First-principles data

PET-OMAD-S (machine-learned potential) predicts that tetragonal ZrSi2Ge (space group I4/mmm) (remark: without LO-TO splitting) has a top optical phonon of 269 cm-1.

HSE predicts that hexagonal SrMgGa4 (space group P6/mmm) has a density of states within about 0.2 eV of the Fermi level of 0.356 states/eV per atom.

MS2 gives cubic ScMnCuPt (space group F-43m) an energy of formation of -0.51 eV/atom.

PET-MAD-S 1.6 (machine-learned potential) gives Ga7P3As3Sb (space group R3m) a lowest optical phonon at the zone centre (negative if imaginary) of 35.84 cm⁻¹, a mean lattice thermal conductivity at 300 K of 21.28 W/(m K), a lattice thermal conductivity across the c axis at 300 K of 24.14 W/(m K), a lattice thermal conductivity along the c axis at 300 K of 15.56 W/(m K) and a mean lattice thermal conductivity at 300 K with a single isotope of each element of 21.79 W/(m K).

r²SCAN gives trigonal Y3PdHg2 (space group P-3m1) a volume of 24.0 Å³/atom.

GGA-PBEsol predicts that TaRuIrCo (space group Pmmm) has a lowest optical phonon at the zone centre (negative if imaginary) of 125.1 cm⁻¹, an electron-phonon coupling constant λ of 0.370 and an electrons' mean free path at 300 K of 7.368 nm.

PET-OMAD-S (machine-learned potential) gives K3NaC4N4 (space group Fmm2) a volume of 20.5 Å³/atom.

PET-MAD-S 1.6+D3(BJ) (machine-learned potential) gives monoclinic Zr2PbGeS6Se2 (space group Cm) (remark: without LO-TO splitting) a top optical phonon of 525 cm-1.

GGA-PBEsol gives trigonal TlPbGaCl6 (space group P3) an elastic constant C11 of 35.91 GPa, an elastic constant C12 of 17.81 GPa, an elastic constant C13 of -3.46 GPa, an elastic constant C33 of -4.36 GPa and an elastic constant C44 of 2.34 GPa.

r²SCAN gives tI16-B2CO a density of 3.211 g/cm³, a mean distance to the nearest neighbour of 1.588 Å, a lattice constant a of 3.707 Å, a lattice constant c of 7.471 Å and a mean distance from the O site to its 4 nearest neighbours of 1.656 Å.

r²SCAN predicts that cubic PdGe (space group P213) (P = 5 GPa) has a volume of 15.2 Å³/atom. As measured, PdGe (Pnma) at ambient pressure has a volume of 15.75 Å³/atom (diffraction).

GGA-PBEsol gives trigonal Be2PbZnTe4 (space group P3m1) (in the unit cell of Be2HgZnTe4) (remark: without LO-TO splitting) a top optical phonon of 482 cm-1.

DFT-LDA gives rhombohedral VAlO2 (space group R-3m) a volume of 10.0 Å³/atom.

GGA-PBEsol predicts that SnSi3 (space group P-3m1) has an elastic constant C44 of 35.80 GPa, a Poisson's ratio (Hill average) of 0.262, a Vickers hardness (empirical estimate) of 6.274 GPa, a longitudinal speed of sound in a polycrystal of 5.963 km/s, a transverse speed of sound in a polycrystal of 3.387 km/s and an elastic Debye temperature of 392.7 K.

revTPSS gives tetragonal MgFePt2 (space group P4/mmm) (+0.5% equibiaxial strain in (001)) a density of states within about 0.2 eV of the Fermi level of 0.490 states/eV per atom, a mean Fermi velocity of 5.276 10⁵ m/s, a spin polarisation near the Fermi level of -47.81 %, a largest spin moment on one atom of 3.085 μB, an energy relative to the unstrained cell of 0.503 meV/atom and a mean in-plane stress, positive in tension of 1.206 GPa.

r²SCAN gives tetragonal Cu2MgGeSe4 (space group I-4) a lowest optical phonon at the zone centre (negative if imaginary) of 60.18 cm⁻¹.